DFT results

DFT-LDA gives LaCd2 (P6/mmm) a formation enthalpy of -0.40 eV/atom.
SevenNet-0 (machine-learned potential) gives EuNi2As2 (I4/mmm) a formation enthalpy of -0.74 eV/atom.
PBE+U predicts that ScV3ZnO8 (Cc) has a formation enthalpy of -2.69 eV/atom.
PET-OMat-S (machine-learned potential) predicts that rock-salt germanium monosulfide (remark: doubtful: it includes the strain energy of another functional's geometry) has a formation enthalpy of -0.21 eV/atom. In experiments on GeS (Pnma), the formation enthalpy is -69 kJ/mol (298 K).
SCAN predicts that BaCaNb2O6 (P4mm) (remark: doubtful: it includes the strain energy of another functional's geometry) has a formation enthalpy of -3.10 eV/atom.
AM05 gives laffittite (AgHgAsS3) (remark: doubtful: it includes the strain energy of another functional's geometry) a formation enthalpy of -0.10 eV/atom.
SCAN predicts that GeBi2Te4 (I-4m2) (remark: doubtful: it includes the strain energy of another functional's geometry) has a formation enthalpy of 0.00 eV/atom. When GeBi2Te4 (R-3m) is measured, the formation enthalpy is -114 kJ/mol.
MACE-MPA-0 (machine-learned potential) predicts that GaAl4 (I4/mmm) has a formation enthalpy of 0.01 eV/atom.
PET-OMat-S (machine-learned potential) gives ZnSnS2 (R-3m) a formation enthalpy of -0.42 eV/atom.
DFT (PBE) predicts that TiIrO4 (Pmmm) has a formation enthalpy of -1.89 eV/atom.
DFT (PBEsol) gives Sr2GaVO6 (Fm-3m) a formation enthalpy of -2.66 eV/atom.
DFT (PBE) predicts that Sn3CdHgSe5 (Cm) has a formation enthalpy of -0.36 eV/atom.
DFT (PBEsol) gives Sc2InN3 (C2/m) (C2/m-type order, 44% pairs of dissimilar atoms) a formation enthalpy of -1.31 eV/atom.
r²SCAN+rVV10 predicts that alpha-cadmium sulfate (Pmn21) has a formation enthalpy of -1.60 eV/atom. Measurements on it find a formation enthalpy of -933.2 kJ/mol (powder, standard thermochemical table).
r2SCAN meta-GGA gives Ca3Hg3As2P (P-6) (remark: doubtful: it includes the strain energy of another functional's geometry) a formation enthalpy of -0.67 eV/atom.
r2SCAN meta-GGA predicts that ZnCdPbO3 (P4mm) (remark: doubtful: it includes the strain energy of another functional's geometry) has a formation enthalpy of -1.10 eV/atom.